Computed values

tetragonal ordered Cd0.5Hg0.5Te (P-4m2) was studied in PET-OMat-S (machine-learned potential), where its volume equals 36.7 Å³/atom.
orthorhombic Fe3CoNi2B6 (Amm2) was studied in PBE, where its volume equals 7.9 Å³/atom.
CsW3O9 (P6/mmm) (at 5 GPa) was studied in PET-OMat-S (machine-learned potential), where its volume equals 14.3 Å³/atom.
Within LDA, Li4I3Cl (Pm-3m) is found to have a volume of 22.7 Å³/atom.
Within LDA, tetragonal ordered In0.75Ga0.25Se (I-42m) (under biaxial strain of -0.5% in the (001) plane) is found to have a volume of 24.3 Å³/atom.
orthorhombic B3PAs2 (Imm2) was studied in PBEsol+D3(BJ), where its volume equals 12.6 Å³/atom.
Heusler MgNi2In (Fm-3m) (under biaxial strain of +1.5% in the (001) plane) was studied in MACE-MPA-0 (machine-learned potential), where its volume equals 15.0 Å³/atom.
ZrHf3Si4 (Pm) (at 2 GPa) was studied in SevenNet-0 (machine-learned potential), where its volume equals 17.1 Å³/atom.
Within PBEsol, orthorhombic ditungsten carbide (W2C) (Pnnm) is found to have a volume of 12.3 Å³/atom.
Pb3In5 (C222) was studied in PET-MAD-S 1.6 (machine-learned potential), where its volume equals 28.4 Å³/atom.
Within r2SCAN, hexagonal gallium arsenide (GaAs) (P63/mmc) is found to have a volume of 19.1 Å³/atom. In the lab, GaAs (F-43m) shows a volume of 22.59 Å³/atom (diffraction).
cubic tantalum carbide (TaC) (F-43m) was studied in PBEsol, where its volume equals 13.7 Å³/atom. When TaC (Fm-3m) is measured, the volume is 11.04 Å³/atom (diffraction).
Within MACE-MPA-0 (machine-learned potential), CuCrO2 (C2/m) (at 20 GPa) (remark: doubtful: it relaxed to a cell whose proportions differ from the given one's by over 8%) is found to have a volume of 10.4 Å³/atom. Experiment gives CuCrO2 (R-3m) at ambient pressure a volume of 10.91 Å³/atom (diffraction).
InGaZnO4 (R3m) (-2% biaxial strain in the (0001) plane) was studied in PBEsol, where its volume equals 11.4 Å³/atom.
Within MACE-MPA-0 (machine-learned potential), orthorhombic ordered Si0.5Ge0.5 (Pmma) is found to have a volume of 21.7 Å³/atom.
monoclinic ordered W0.5Mo0.5O2 (Cm) (at p = 3 GPa) was studied in PET-OMAD-S+D3(BJ) (machine-learned potential), where its volume equals 10.7 Å³/atom.
orthorhombic ordered Sc0.5In0.25Al0.25N (Cmmm) (under uniaxial strain of -1% in the [100] direction) was studied in MACE-MPA-0 (machine-learned potential), where its volume equals 11.1 Å³/atom.
K2NaAlF6 (Fm-3m) (-2.25% biaxial strain in the (111) plane) was studied in r2SCAN, where its volume equals 12.8 Å³/atom. Experimentally, unstrained K2NaAlF6 (Fm-3m) has a volume of 13.36 Å³/atom (diffraction).
Within PBEsol, WMoRuCo (Pmmm) is found to have a volume of 13.6 Å³/atom.
PbAs2S4 (Pnma) (at 6 GPa) was studied in PET-MAD-S 1.6 (machine-learned potential), where its volume equals 20.1 Å³/atom. When PbAs2S4 (Pnma) at ambient pressure is measured, the volume is 23.16 Å³/atom (diffraction).
In2Ga3N5 (C2) (-2% uniaxial strain along [010]) was studied in PET-MAD-S 1.6+D3(BJ) (machine-learned potential), where its volume equals 12.7 Å³/atom.
Mg3CuO4 (Pm-3m) was studied in PBEsol, where its volume equals 9.3 Å³/atom.
Within rigid-ion Morse (force field), cubic ordered Ba0.5Sr0.5Ti0.5Zr0.5O3 (F-43m) (under biaxial strain of -2.4% in the (001) plane) is found to have a volume of 13.1 Å³/atom.
CaF2-type platinum dialuminide (under biaxial strain of +2% in the (001) plane) was studied in PBEsol, where its volume equals 17.4 Å³/atom. Experimentally, unstrained PtAl2 (Fm-3m) has a volume of 17.20 Å³/atom (diffraction).
Within PW91, rhombohedral IrCo3GeSi3 (R3) (at p = 5 GPa) is found to have a volume of 11.8 Å³/atom.
trigonal ditungsten nitride (W2N) (P-31m) (under biaxial strain of -1% in the (0001) plane) was studied in optB88-vdW, where its volume equals 12.5 Å³/atom.
Within SevenNet-l3i5 (machine-learned potential), Ba2ZrSnO6 (P4/mmm) is found to have a volume of 15.0 Å³/atom.
Within PW91, rhombohedral Na6PBi (R-3m) is found to have a volume of 25.4 Å³/atom.
Within PBEsol, YScAlN3 (Imm2) (-1.2% uniaxial strain along [001]) is found to have a volume of 11.4 Å³/atom.
tetragonal ordered In0.4Ga0.6Sb (I-4m2) was studied in vdW-DF-cx, where its volume equals 31.9 Å³/atom.
tetragonal Pb2TiSnO6 (P4/mmm) was studied in SevenNet-0 (machine-learned potential), where its volume equals 13.3 Å³/atom.
Within PBE+D3(BJ), monoclinic MgSn2O3 (P21/m) (under uniaxial strain of -1.2% in the [010] direction) is found to have a volume of 17.1 Å³/atom.